Simulation summary

| Compound | Space group | Case | Method | Remark | Highest Γ-point phonon frequency [cm⁻¹] | experimental value |
|---|---|---|---|---|---|---|
| NiAl2 | I4/mmm | - | PBEsol | without LO-TO splitting | 453 | - |
| CoAl3 | Pm-3m | uniaxial strain ε = -2.4% along [111] | SevenNet-l3i5 (machine-learned potential) | without LO-TO splitting | 434 | - |
| HfCoPdSi2 | Cmme | - | PET-OMat-S (machine-learned potential) | without LO-TO splitting | 519 | - |
| RbNaHI | P4mm | +2% [001] uniaxial strain, lateral dimensions fixed | PBE | without LO-TO splitting | 734 | - |
| tetragonal molybdenum digermanide | - | at 3 gigapascals | PET-OMAD-S (machine-learned potential) | without LO-TO splitting | 257 | - |
| ordered HgS0.25Se0.25Te0.5 | Amm2 | - | PET-MAD-S 1.6+D3(BJ) (machine-learned potential) | without LO-TO splitting | 231 | - |
| anatase-type zirconia | I4_1/amd | (001)-plane biaxial strain: -1% | PBEsol | without LO-TO splitting | 639 | unstrained ZrO2 (monoclinic, P21/c): highest zone-centre phonon = 757 cm⁻¹ (highest Raman-active mode, Raman spectroscopy) |
| ordered Hg0.8Zn0.2S | I-4m2 | - | PET-MAD-S 1.6 (machine-learned potential) | without LO-TO splitting | 278 | - |
| LaYO3 (lanthanum yttrium oxide) | P3m1 | at 2.5 gigapascals | PBEsol | without LO-TO splitting | 500 | - |
| GaBN2 | R3m | at 5 GPa | PBEsol | without LO-TO splitting | 1087 | - |
| α-quartz SiO2 | P3121 | - | PBEsol | without LO-TO splitting | 1141 | highest zone-centre phonon = 1157 cm⁻¹ (1.5 K, infrared reflectivity fit) |
| ordered YSc1.5In0.5N3 | P3m1 | - | SevenNet-l3i5 (machine-learned potential) | without LO-TO splitting | 612 | - |
| SnAl2 | P-3m1 | on the lattice of GaAl2 | PBE | without LO-TO splitting | 348 | - |
| Ba2ZrSnO6 | P4/mmm | - | LDA | without LO-TO splitting | 767 | - |
| ordered In0.5Ga0.5P | P3m1 | (0001)-plane biaxial strain: +2.4% | PET-MAD-S 1.6 (machine-learned potential) | without LO-TO splitting | 343 | unstrained In0.5Ga0.5P (alloy, F-43m): highest zone-centre phonon = 372 cm⁻¹ (infrared transmission) |
| ordered ScIn0.5Ga0.5O3 | P-3m1 | (0001)-plane biaxial strain: -1% | PBEsol | without LO-TO splitting | 689 | - |
| ZrSiCSn | P3m1 | - | PET-MAD-S 1.6 (machine-learned potential) | without LO-TO splitting | 835 | - |
| MnFeCo6 | P4/mmm | - | PET-OMat-S (machine-learned potential) | without LO-TO splitting | 276 | - |
| Ca2Sc2CAs2 | P-6m2 | +1.2% uniaxial strain along [0001] | PBEsol | without LO-TO splitting | 398 | - |
| ordered Si0.5Ge0.5 | P6_3/mmc | - | vdW-DF-C09 | without LO-TO splitting | 244 | Si0.5Ge0.5 (diamond-type random alloy, Fd-3m): highest zone-centre phonon = 490 cm⁻¹ (film, 300 K, Raman scattering) |
| Pb5C3Ge2 | P3m1 | - | PET-MAD-S 1.6 (machine-learned potential) | without LO-TO splitting | 488 | - |
| 15R-zinc sulfide | - | - | PBE | without LO-TO splitting | 325 | ZnS (F-43m): highest zone-centre phonon = 277 cm⁻¹ (Raman scattering at room temperature) |
| GaAl2PAs2 | P3m1 | at 6 gigapascals | PBEsol | without LO-TO splitting | 451 | - |
| wurtzite CdS | P63mc | +1.6% biaxial strain in the (0001) plane | PBE | without LO-TO splitting | 276 | CdS (F-43m): highest zone-centre phonon = 246 cm⁻¹ (film, 4.1 nm, 100 K, in situ resonant Raman) |